Calculated properties

- HfMn2 (P63/mmc): r2SCAN meta-GGA volume 15.8 Å³/atom; vs expt.: volume 14.79 Å³/atom (diffraction)
- Cd3SiO5 (P4/nmm): r2SCAN+rVV10 electrons' distance to the next band at their edge 3.41 eV, holes' least distance to the next band, among the states near their edge 0.00 eV, hole mass in the lightest direction 1.32 mₑ, hole mass in the heaviest direction 2.98 mₑ, distance from the holes' edge to the other spin's 0.00 eV, holes' distance to the next band at their edge 0.00 eV